Formula & Symmetry & System & Method & Remark & Result & experimental value \\
\hline
CuHfN2 & P3m1 & -4.5% uniaxial strain along [0001] & DFT-LDA & - & volume 10.9 Å³ per atom & - \\
2H-gallium arsenide & - & -2.4% uniaxial strain along [1-100] & DFT (r2SCAN) & - & energy relative to the unstrained cell 5.211 meV/atom; uniaxial stress, positive in tension -3.021 GPa & - \\
AlB$_{5}$P$_{6}$ & Amm2 & - & PBE+D3(BJ) & - & longest distance from B to its first shell of neighbours 1.940 Å & - \\
Zr$_{2}$TiHfO$_{8}$ & Immm & on the lattice of HfTiGe2O8 & DFT (PBE) & - & lowest optical phonon at the zone centre (negative if imaginary) -137.9 cm⁻¹ & - \\
VTaSe$_{5}$ & Pm & +1% biaxial strain in the (001) plane & HSE03 & - & computed band gap 0.61 eV & - \\
lead zirconate & P4mm & +1.5% biaxial strain in the (001) plane, other dimensions held & DFT (PBEsol) & - & mean distance to the nearest neighbour 2.146 Å; shortest distance from Zr to its first shell of neighbours 1.975 Å; longest distance from Zr to its first shell of neighbours 2.276 Å & - \\
PbAs$_{2}$Se$_{2}$Te$_{2}$ & R$\bar{3}$m & - & DFT-LDA & - & bulk modulus 44 GPa & - \\
copper(I) bromide-IV & P4/nmm & - & PBE+D3(BJ) & doubtful & static dielectric constant 11.3 & CuBr (F-43m): static permittivity 7.9 (300 K) \\
In$_{5}$BSbPAs$_{4}$ & Pm & - & DFT (PBEsol) & - & formation energy 0.02 eV per atom & - \\
NbLaPb$_{2}$O$_{6}$ & Pmm2 & - & HSE06@PBE & - & computed band gap 2.92 eV & - \\
Cd$_{2}$Cs$_{2}$Sb$_{2}$SeS$_{5}$ & Cm & - & DFT-LDA & - & volume 27.9 Å³ per atom & - \\
2H delafossite copper indium oxide & - & - & DFT (PBE) & - & volume 14.2 Å³ per atom & CuInO2 (R-3m): volume 13.60 Å³/atom (diffraction) \\
MgCd$_{3}$ & R$\bar{3}$m & - & LAK & - & density of states within about 0.2 eV of the Fermi level 0.347 states/eV per atom; mean Fermi velocity 11.14 10⁵ m/s & - \\
Mo$_{4}$SSe$_{7}$ & Cm & at 3 GPa & GFN1-xTB (tight binding) & - & hole mass (harmonic mean over directions) 1.051 m_e & - \\
titanium nitride & P6$_{3}$/mmc & - & DFT (r2SCAN) & doubtful: it includes the strain energy of another functional's geometry & formation energy -1.67 eV per atom & TiN (face-centred cubic, Fm-3m): formation enthalpy -336.6 kJ/mol, or -1.744 eV/atom (298 K) \\
In$_{8}$P$_{7}$As & R3 & -1.2% uniaxial strain along [0001] & DFT (PBEsol) & - & volume 23.1 Å³ per atom & - \\
Zr$_{2}$CIn MAX phase & - & - & DFT (PBEsol) & - & elastic constant C33 233.1 GPa; elastic constant C44 80.25 GPa; Poisson's ratio (Hill average) 0.219; longitudinal speed of sound in a polycrystal 5.880 km/s; transverse speed of sound in a polycrystal 3.526 km/s; elastic Debye temperature 443.8 K & - \\
titanium dioxide & P3$_{1}$21 & - & r²SCAN+rVV10 & doubtful: it includes the strain energy of another functional's geometry & formation energy -3.21 eV per atom & TiO2 (phase not stated): formation enthalpy -944.7 kJ/mol (from enthalpy of combustion of the metal) \\
Ga3AsP2 & P3m1 & - & r²SCAN+D3(BJ) & doubtful: it includes the strain energy of another functional's geometry & formation energy -0.48 eV per atom & - \\
SnSi2 & I-4m2 & -0.8% biaxial strain in the (110) plane & PET-MAD-S 1.6 (machine-learned potential) & - & lowest optical phonon at the zone centre (negative if imaginary) 71.11 cm⁻¹ & - \\
spinel MgGa2O4 & Fd-3m & -3% biaxial strain in the (001) plane, other dimensions held & HSE06@PBE & - & computed band gap 5.50 eV & - \\
zinc-blende SiGe & F-43m & - & GW (G0W0 from PBE) & - & computed smallest direct gap 2.579 eV & - \\
In$_{2}$NSb & R3m & - & DFT (PBEsol) & - & formation energy 0.28 eV per atom & - \\
SnNi$_{4}$Zr & F$\bar{4}$3m & - & DFT (PBEsol) & - & lattice constant a 6.835 Å; density 9.251 g/cm³; mean distance to the nearest neighbour 2.552 Å & - \\
K2NiF4-type ZrBa$_{2}$O$_{4}$ & - & +3% uniaxial strain along [110] & RPBE & - & computed smallest direct gap 3.121 eV & - \\
fluorite-type cobalt disilicide & Fm$\bar{3}$m & - & DFT (PBEsol) & - & elastic constant C44 93.10 GPa; Drude plasma energy (mean over directions) 6.469 eV; resistivity times mean free path, ρλ (mean over directions) 9.189 10⁻¹⁶ Ω m²; Poisson's ratio (Hill average) 0.334; longitudinal speed of sound in a polycrystal 7.568 km/s; transverse speed of sound in a polycrystal 3.783 km/s & C44 84 GPa (single crystal, 298 K, ultrasonic), plasma energy 5.8 eV (optical) \\
Sn$_{4}$MgBa$_{3}$O$_{12}$ & Pmm2 & - & MACE-MPA-0 (machine-learned potential) & - & lowest optical phonon at the zone centre (negative if imaginary) -76.36 cm⁻¹ & - \\
MoCr$_{2}$O$_{9}$ & Cmmm & - & DFT-LDA & - & density of states within about 0.4 eV of the Fermi level 0.346 states/eV per atom; largest spin moment on one atom 0.000 μB & - \\
cadmium tetraphosphide & P2$_{1}$/c & - & HSEsol & - & computed band gap 0.82 eV & band gap 0.91 eV \\
ZrCoNiSi2 & I-4m2 & - & DFT-LDA & - & magnetic moment 0.00 μB per atom & - \\
CdMg$_{4}$S$_{5}$ & I$\bar{4}$m2 & - & vdW-DF-C09 & - & volume 23.4 Å³ per atom & - \\
Hf$_{2}$SrBaO$_{6}$ & P4/mmm & +1% biaxial strain in the (001) plane & PET-OMAD-S (machine-learned potential) & - & volume 14.2 Å³ per atom & - \\